stannite-type SnZnCu2Se4, +2% biaxial strain parallel to (110) | DFT-PBEsol | volume 23.2 Å³/atom [lab value: unstrained SnZnCu2Se4 (I-42m): volume 22.93 Å³/atom (diffraction)]
InLa2Si2 in No. 71 | PET-MAD-S 1.6 (machine-learned potential) | formation energy -0.73 eV/atom
SnSiO4 in No. 47 | HISS | calculated smallest direct gap 5.375 eV
AlInBeS4 in No. 82 | DFT-PBEsol | static dielectric constant 9.0
Ba2SiO4 in No. 139 | DFT-HSE06 | calculated band gap 4.57 eV
Zr2CN in Pmmn | DFT-PBEsol | resistivity at 300 K 12.3 μΩ cm
InAl2P3 in No. 182, -2.4% biaxial strain parallel to (10-10) | r2SCAN+rVV10 | calculated band gap 0.00 eV
MgHg2O3 in Pmm2 | DFT-PBEsol | volume 15.2 Å³/atom